Calculated properties

Formula  Space group  experiment  Functional  Result
Pb<sub>3</sub>CdSTe<sub>3</sub>  Pmm2, No. 25  -  PET-MAD-S 1.6 (machine-learned potential)  enthalpy of formation -0.39 eV/atom
CaF2-type In<sub>2</sub>Pt  -  volume 21.48 Å³/atom (diffraction)  SCAN  volume per atom 21.2 Å³/atom